Calculations on TiTaCo2Al4 (Pmm2, No. 25) with r2SCAN meta-GGA yield a lattice parameter a of 2.889 angstrom, a lattice constant b of 4.320 angstrom and a unit-cell parameter c of 8.972 angstrom. With r2SCAN+rVV10, we obtain for a WRu2(001) slab (I41/amd, No. 141) (5.9 Å thick layer) a DOS near E_F (about ±0.2 eV) of 1.115 states/eV per atom. With LAK, we obtain for a Sc5Ir4In(101) slab (P4/mmm, No. 123) (9.2 Å thick layer) (remark: doubtful: it includes the strain energy of another functional's geometry) an E_surf of 1.90 J m-2. Calculations on Ti4MoN4 (I4/m) with GGA-PBEsol yield a min. optical phonon freq. at Γ (imag. as negative) of 185.3 1/cm. Calculations on Pb substituting for Sn (site 1 of 2) in SnSiGe2 (Pmc21) (1 in 8) with GGA-PBEsol yield an energy of substitution of 0.62 eV. Calculations on a nickel-for-copper substitution (site 1 of 4) in Mg3YCu8 (Cm, No. 8) (site fraction 1/24) with r2SCAN meta-GGA yield an energy of substitution of -0.16 eV. With DFT-LDA, we obtain for a VCr(110) slab (Imma, No. 74) (7.0 Å thick layer) (remark: doubtful: it includes the strain energy of another functional's geometry) an E_surf of 3.75 J m-2. With r2SCAN meta-GGA, we obtain for IrCo8 (I4/mmm) a min. optical phonon freq. at Γ (imag. as negative) of 139.0 1/cm. With r2SCAN-L, we obtain for an iodine-for-tellurium substitution (next to 4 Pb and 2 Sn) in PbSnSTe (P-1, No. 2) (site fraction 1/8) (remark: doubtful: it includes the strain energy of another functional's geometry) an energy of substitution of 0.01 eV. With MN12-SX, we obtain for B6N3P2As (P3m1, No. 156) a DOS near E_F (about ±0.4 eV) of 0.015 states/eV per atom. Calculations on a bismuth-for-tin substitution in SnGaF5 (C2/c, No. 15) (16.7% Bi substitution) with PBEsol+D3 yield a theoretical width of the largest electronic gap close to E_F of 3.086 eV and a theoretical HOMO-LUMO energy gap ΔE_HL of 0.000 eV. Calculations on a TiW2(110) slab (I4/mmm, No. 139) (11.1 Å thick layer) with DFT-LDA yield a theoretical bandgap energy of 0.00 eV. Calculations on TlCdCrCl6 (P312) with MACE-MPA-0 (machine-learned potential) yield a bulk modulus of 14 GPa. With r2SCAN meta-GGA, we obtain for palmierite-type Ba3Nb2O8 (R-3m, No. 166) a lattice parameter a of 6.060 angstrom, a unit-cell parameter c of 21.35 angstrom, a theoretical density of 5.325 g/cc, a mean nearest-neighbour distance of 2.030 angstrom and an average nearest-neighbor distance around Ba (CN = 4) of 2.720 angstrom. Experiment gives it a = 6.048, c = 21.289 Å (diffraction). Calculations on a carbon-for-tin substitution in Si4Ge3Sn (C2, No. 5) (site fraction 1/6) with vdW-DF3-opt2 yield a theoretical HOMO-LUMO energy gap ΔE_HL of 0.142 eV. Calculations on a Sc5Pt4Sn(101) slab (P4/mmm, No. 123) (12.8 Å thick layer) with PET-OMat-S (machine-learned potential) yield an E_surf of 1.36 J m-2. Calculations on Sn substituting for Al in WAl12 (Im-3) (1 in 24) with r2SCAN meta-GGA yield a lattice parameter a of 7.591 angstrom, an average bond length at the dopant site (11 nearest neighbors) of 2.907 angstrom and a change in average atomic volume of 2.091 %. With GGA-PBEsol, we obtain for a neutral Mg vacancy in MgPt6Sn (P4/mmm) (32-atom cell, from the pure elements) a formation energy of 3.64 eV. With HSE06 hybrid DFT, we obtain for a Ca2AsH(100) slab (P4/nmm, No. 129) (8.7 Å thick layer) an E_surf of 0.61 J m-2. Calculations on a zinc-for-platinum substitution in Pt2CuAl (P4/mmm, No. 123) (site fraction 1/16) with HISS yield a DOS near E_F (about ±0.4 eV) of 0.161 states/eV per atom. Calculations on the (110) surface of Ag3CuAl3 (I4mm) (8.4 Å film) with r2SCAN+rVV10 (remark: doubtful: the k-mesh, or the interpolation on it, may be too coarse) yield a workfunction of 4.53 eV. Calculations on TiTaPtS6 (P1, No. 1) with r2SCAN+D3(BJ) yield a theoretical density of 5.853 g/cc, a mean nearest-neighbour distance of 2.380 angstrom and an average nearest-neighbor distance around Ti (CN = 6) of 2.449 angstrom. Calculations on the (100) surface of In2AlPSb2 (I-4m2) (6.6 Å film) with r2SCAN+D4 yield a CBM depth below vacuum of 4.57 eV. With rVV10, we obtain for a Np2Se5(001) slab (P42/nmc, No. 137) (10.3 Å thick layer) (remark: doubtful: the k-mesh, or the interpolation on it, may be too coarse) a highest spin moment of any atom of 3.302 μB.